Compound & Symmetry & System & experiment & Functional & Remark & Result \\
\hline
KCu$_5$S$_3$ & Aem2, no. 39 & - & - & r2SCAN & - & theoretical density 5.16 g cm⁻³; cohesive energy of the solid 3.65 eV atom⁻¹ \\
PbSn2S6 & P-31m & (10-11) surface & - & r²SCAN+rVV10 & - & surface energy per unit area 0.27 J m⁻² \\
(001)-oriented CsW$_2$P$_2$ surface & I4/mmm, no. 139 & - & - & PBE & - & surface energy per unit area 0.21 J m⁻² \\
Th$_3$Ni$_4$I & P$\bar{6}$m2, no. 187 & - & - & r²SCAN+rVV10 & - & theoretical E$_g$ 0.00 eV \\
HfSi$_2$PoO$_8$ & I$\bar{4}$m2, no. 119 & - & - & r2SCAN & - & formation energy per atom -2.72 eV atom⁻¹ \\
LaPt3Be2 & P6/mmm & - & - & r2SCAN & - & V/N 15.6 A^3/atom \\
HfO2: the (−111) surface of monoclinic HfO2 with 2 F and 1 H added, structure a30c7d & - & - & - & r2SCAN & - & relative energy (starting structure = 0) -2.22 eV \\
SmLu2Pd2 & R3 & interstitial H & - & r2SCAN & 4f moments left out & H binding energy (one added atom) 0.87 eV; relaxation volume of one H interstitial -1.7 Å³; net spin moment change of the simulation cell after inserting one hydrogen atom 0.00 μB \\
Hf$_4$TlC$_3$Bi & P3m1, no. 156 & - & - & a learned potential, which relaxed it where DFT didn't & - & MLFF-relaxed volume 17.14 A^3/atom; formation energy ΔE$_f$ predicted by a machine-learned interatomic potential (MLIP) for its own relaxed structure -0.798 eV atom⁻¹; distance to the convex hull for the structure optimised solely with a machine-learnt potential 68 meV per atom \\
PbGeF$_6$ & R$\bar{3}$, no. 148 & - & - & r2SCAN & - & theoretical density 6.50 g cm⁻³; cohesive energy of the solid 4.18 eV atom⁻¹ \\
Rh on Ru(0001) at 100 Pa and 45 °C & - & - & - & PBE & counted from water less hydrogen & O adsorbate energy 0.69 eV \\
PrOS & Cmce & - & - & HSE06 & - & theoretical density 5.53 g cm⁻³; energy relative to the most stable decomposition products 13 meV per atom \\
CeTh$_2$O$_6$ & Immm, no. 71 & - & - & r²SCAN+rVV10 & - & net magnetization 0.00 μB per atom \\
MoTe$_2$ grown in a hydrogen ambient (10^−4 bar, 600 °C, anion share 1) with Ti at a doping level of 10^16.1 cm⁻³ and given a post-growth anneal at 600 °C & - & - & - & r²SCAN & - & log₁₀ of the hole density in cm⁻³ 16.10; log10 concentration at the solubility limit (at./cm³) 18.54; dopant chemical potential relative to saturation -0.455 eV \\
InGaS$_3$ & Cmc2$_1$, no. 36 & - & - & HSE06 & - & net magnetization 0.00 μB per atom \\
CsAlSiO$_4$ & P31c, no. 159 & gap: HSE06, wavelength: 589, thickness: 500 & - & r2SCAN & - & theoretical Kane energy at the minimum direct band gap 0.00 eV \\
Ba$_3$Dy$_4$O$_9$ & R32, no. 155 & - & - & r2SCAN & 4f moments left out & net magnetization 0.00 μB per atom \\
CsLu2In3 & I4/mmm & (001) surface & - & PBE & - & workfunction 1.90 eV \\
MgMo$_2$Ga$_4$ & I4/mmm, no. 139 & - & - & r2SCAN & - & theoretical density 7.26 g cm⁻³; cohesive energy of the solid 3.57 eV atom⁻¹; D(E$_F$) 0.463 per eV per atom \\
NaNbO$_2$ & P6$_3$/mmc, no. 194 & - & volume 11.01 Å³/atom (diffraction) & r²SCAN+rVV10 & - & V/N 10.8 A^3/atom \\
AgSb$_3$P$_{12}$ & Pnma, no. 62 & - & - & HSE06 & - & theoretical E$_g$ 0.72 eV \\
Sr2AlVO6 & Fm-3m & - & - & r²SCAN+rVV10 & - & self-trapping energy for holes 0.18 eV; ε$_{STH}$ − ε$_{VBM}$ 0.87 eV \\
BaSrTi$_2$O$_6$ & R3m, no. 160 & - & Ba0.5Sr0.5TiO3 (alloy, Pm-3m): optical gap 3.05 eV (film, spin-coated at 5500 rpm on Si, annealed at 850 C, Tauc plot from reflectance) & r2SCAN & - & theoretical E$_g$ 2.63 eV \\
PbZn2TiO6 & R3 & - & - & r²SCAN+rVV10 & - & theoretical density 7.18 g cm⁻³; energy relative to the most stable decomposition products 48 meV per atom; cohesive energy of the solid 4.80 eV atom⁻¹ \\